According to PW91, a neutral O vacancy (6-fold site) in Sr2RuNbO6 (I4/m) (30-atom cell, from the pure elements) (remark: doubtful: it includes the strain energy of another functional's geometry) has a formation enthalpy of 4.86 eV.
At the r²SCAN+D4 level, ordered AlTe$_{0.5}$Se$_{0.5}$ (P$\bar{6}$m2, hexagonal) shows a bulk modulus of 26 GPa.
According to GGA-PBEsol, a neutral P-on-Ga antisite (site 3 of 3) in AlGa3B2P6 (Pm) (24-atom cell, from the pure elements) (remark: doubtful: it includes the strain energy of another functional's geometry) has a formation enthalpy of 2.02 eV.
According to r²SCAN, the (1 1 1) surface plane of vacancy-ordered double perovskite Rb$_{2}$SnCl$_{6}$ (11.7 Å thick film) has an ionisation energy of 7.23 eV.
As measured, Mg (hcp, P63/mmc) has a work function of 3.66 eV. According to GGA-PBEsol, the (0 0 1) surface plane of fcc Mg (11.3 Å thick film) has an electron work function of 3.56 eV.
At the r²SCAN level, a (110)-oriented slab of SrAg$_{2}$ (approx. thickness 8 Å, Li instead of the outermost Ag) (remark: doubtful) shows a near-Fermi-level density of states (DOS, window half-width ≈ 0.2 eV) of 0.530 states/eV per atom.
At the r²SCAN level, the (100) surface of NbNiAl2 (I-4m2) (7.5 Å film) shows a near-Fermi-level density of states (DOS, window half-width ≈ 0.2 eV) of 0.821 states/eV per atom.
At the GGA-PBEsol level, a neutral Hg vacancy (next to 1 Se and 3 Te) in Hg3ZnSe2Te2 (P1) (32-atom cell, from the pure elements) shows a formation enthalpy of 1.49 eV.
According to SevenNet-l3i5 (machine-learned potential), HfMoCN (P3m1, trigonal) has an elastic modulus C$_{44}$ of 103.1 GPa, a Poisson's ratio (Hill) of 0.326, a longitudinal acoustic velocity (polycrystalline average) of 6.346 km/s, a shear sound speed (polycrystalline) of 3.224 km/s and a Debye temperature (elastic) of 479.4 K.
At the GGA-PBE level, a neutral Si-on-C antisite in CSi7 (P-4m2) (32-atom cell, C-rich) (remark: doubtful: it includes the strain energy of another functional's geometry) shows a formation enthalpy of -1.52 eV.
At the r²SCAN level, TiZrSi$_{2}$O$_{8}$ (I$\bar{4}$, tetragonal) shows a volume of 9.4 Å3/atom.
According to revPBE+D3(BJ), a two-dimensional structure of CaH$_{4}$CdO$_{4}$ (P2/m, monoclinic) (1 ML) has an ionisation energy of 4.49 eV.
According to PBE+D3(BJ), Sb substituting for Se (next to 3 V) in VTaSe4 (P-6m2) (under -0.8% of biaxial strain in the (0001) plane, 25% Sb) has a near-Fermi-level density of states (DOS, window half-width ≈ 0.4 eV) of 0.727 states/eV per atom, a degree of spin polarisation around E$_{F}$ of 9.47 %, a total magnetization of the cell of 1.047 Bohr magnetons and a largest on-site spin moment of 1.007 Bohr magnetons.
According to GGA-PBEsol, alpha-Ti has a near-Fermi-level density of states (DOS, window half-width ≈ 0.2 eV) of 1.058 states/eV per atom.
According to GGA-PBEsol, TaRe$_{2}$ (I4/mmm, tetragonal) has a volume of 15.5 Å3/atom.
In experiments on Ga2AlN3 (alloy, P63mc), the band gap is 4.09 eV (film, photoluminescence peak). At the PW91 level, Sn substituting for Al (site 2 of 2) in Ga2AlN3 (P3m1) (25% Sn) shows a calculated widest DOS gap near the Fermi level E$_{F}$ of 0.646 eV and a calculated highest occupied to lowest unoccupied eigenvalue gap of 0.000 eV.